{"compound": "TlAgS", "space_group": "No. 63", "method": "hybrid DFT (HSE06)", "calculated Eg (direct) [eV]": 1.57}
{"compound": "CaMgTe2", "space_group": "No. 129", "method": "hybrid DFT (HSE06)", "calculated Eg (direct) [eV]": 1.41}
{"compound": "TbCu3S3", "space_group": "No. 148", "method": "hybrid DFT (HSE06)", "remark": "4f levels left out", "calculated Eg (direct) [eV]": 2.51, "measured": "TbCu3S3 (trigonal, P-3): band gap = 1.62 eV (conductivity)"}
{"compound": "Ba4NAt4Cl", "space_group": "I222", "method": "hybrid DFT (HSE06)", "calculated Eg (direct) [eV]": 2.59}
{"compound": "NaSbTe2", "space_group": "No. 43", "method": "hybrid DFT (HSE06)", "calculated Eg (direct) [eV]": 1.22, "measured": "NaSbTe2 (alloy, Fm-3m): band gap = 0.47 eV"}
{"compound": "Li4VF7", "space_group": "No. 216", "method": "r2SCAN+U", "calculated Eg (direct) [eV]": 1.94}
{"compound": "K3YCl6", "space_group": "No. 225", "method": "r2SCAN0", "calculated Eg (direct) [eV]": 7.03, "D_calc [g/cm3]": 2.05, "signed distance to the hull of all other phases (positive above) [meV per atom]": 86}
{"compound": "BaMo2O4", "space_group": "No. 12", "method": "r2SCAN+U", "calculated Eg (direct) [eV]": 2.37}
{"compound": "LiBPO4F", "space_group": "No. 4", "method": "hybrid DFT (HSE06)", "calculated Eg (direct) [eV]": 8.77}
{"compound": "Sr2Hf2Ta2O11", "space_group": "No. 2", "method": "hybrid DFT (HSE06)", "calculated Eg (direct) [eV]": 5.38, "D_calc [g/cm3]": 8.23}
{"compound": "SrMgF4", "space_group": "Cmc21", "method": "hybrid DFT (HSE06)", "calculated Eg (direct) [eV]": 9.23}
{"compound": "K2CSe3", "space_group": "C2/c", "method": "hybrid DFT (HSE06)", "calculated Eg (direct) [eV]": 2.19}